At the PBE+D3(BJ) level, MoReS4 (molybdenum rhenium sulfide) (space group Cm, No. 8) (biaxially strained by -0.5% in the (100) plane) shows a cell length a of 12.20 Å, a b-axis lattice constant of 3.103 Å, a c lattice constant of 5.433 Å, a calculated density of 6.705 g/cm3, a mean nearest-neighbour (NN) spacing of 2.385 Å and a shortest Mo nearest-neighbour distance of 2.397 Å.
According to PBE, ScGaAlN3 (space group I4mm) (+3% uniaxial strain along [110]) has a cell length a of 3.117 Å, a c lattice constant of 12.60 Å, a calculated density of 4.985 g/cm3, a mean nearest-neighbour (NN) spacing of 2.027 Å, a shortest Sc nearest-neighbour distance of 2.165 Å and a longest Sc bond length in the first coordination shell of 2.244 Å.
At the PBEsol level, PtPd2NiSi4 (space group Pm) (+3% biaxial strain in the (001) plane) shows a cell length a of 5.606 Å, a b-axis lattice constant of 3.569 Å, a c lattice constant of 5.753 Å, a calculated density of 8.352 g/cm3, a mean nearest-neighbour (NN) spacing of 2.379 Å and a shortest Ni nearest-neighbour distance of 2.346 Å.
At the PBEsol level, W2MoCrN4 (tungsten molybdenum chromium nitride) (space group P-3m1, No. 164) (uniaxial strain ε = +0.75% along [11-20]) (remark: doubtful) shows a cell length a of 2.821 Å, a c lattice constant of 11.01 Å, a calculated density of 12.46 g/cm3, a mean nearest-neighbour (NN) spacing of 2.116 Å, a shortest Cr nearest-neighbour distance of 2.080 Å and a longest Cr bond length in the first coordination shell of 2.085 Å.
According to PBE, ordered W0.875Mo0.125 (space group C2/m, No. 12) (biaxially strained by +1% in the (001) plane) has a cell length a of 5.567 Å, a b-axis lattice constant of 18.20 Å, a c lattice constant of 2.739 Å, a calculated density of 17.59 g/cm3, a mean nearest-neighbour (NN) spacing of 2.739 Å and a shortest Mo nearest-neighbour distance of 2.739 Å.
According to r²SCAN, LaAu intermetallic (space group Cmcm, No. 63) (biaxially strained by +0.5% in the (001) plane) has a cell length a of 4.007 Å, a b-axis lattice constant of 11.60 Å, a c lattice constant of 4.791 Å, a calculated density of 10.02 g/cm3, a mean nearest-neighbour (NN) spacing of 3.153 Å and a shortest La nearest-neighbour distance of 3.171 Å. Experimentally, LaAu (Cmcm) has a = 3.95, b = 11.2, c = 4.78 Å (on the paper's own axes).
At the PBE+D3(BJ) level, VSSe (space group P-6m2, No. 187) (non-spin-polarized) shows a cell length a of 3.203 Å, a c lattice constant of 11.88 Å, a calculated density of 5.096 g/cm3 and a mean nearest-neighbour (NN) spacing of 2.406 Å.
According to PBEsol, BaSrZr2S6 (space group P-6m2) has a cell length a of 6.714 Å, a c lattice constant of 6.137 Å, a calculated density of 4.157 g/cm3 and a mean nearest-neighbour (NN) spacing of 2.702 Å.
According to PBE, Zn6SSe3Te2 (space group P3m1, No. 156) (1.5 GPa) has a cell length a of 4.091 Å, a c lattice constant of 20.04 Å, a calculated density of 5.240 g/cm3, a mean nearest-neighbour (NN) spacing of 2.460 Å, a shortest Te nearest-neighbour distance of 2.580 Å and a longest Te bond length in the first coordination shell of 2.641 Å.
According to PBE, Cs3TiF7 (space group P4/mbm) (-1.2% biaxial strain in the (001) plane) has a cell length a of 8.560 Å, a c lattice constant of 6.428 Å, a calculated density of 4.087 g/cm3, a mean nearest-neighbour (NN) spacing of 2.327 Å, a shortest Ti nearest-neighbour distance of 1.887 Å and a longest Ti bond length in the first coordination shell of 1.892 Å. Measurements on unstrained Cs3TiF7 (K3SiF7 type, P4/mbm) find a = 8.473, c = 6.313 Å.
At the PBE level, Ag2Cu2Cl3Br (space group Pmm2, No. 25) shows a cell length a of 3.720 Å, a b-axis lattice constant of 5.618 Å, a c lattice constant of 7.777 Å, a calculated density of 5.405 g/cm3 and a mean nearest-neighbour (NN) spacing of 2.608 Å.
According to PBEsol, Co4Hf4Si7 (space group I4/mmm) (-1% uniaxial strain along [001]) has a cell length a of 12.76 Å, a c lattice constant of 4.938 Å, a calculated density of 9.465 g/cm3, a mean nearest-neighbour (NN) spacing of 2.446 Å, a shortest Hf nearest-neighbour distance of 2.692 Å and a longest Hf bond length in the first coordination shell of 3.510 Å. In experiments on unstrained Co4Hf4Si7 (Co4Zr4Ge7 type, I4/mmm), a = 12.73, c = 5.02 Å.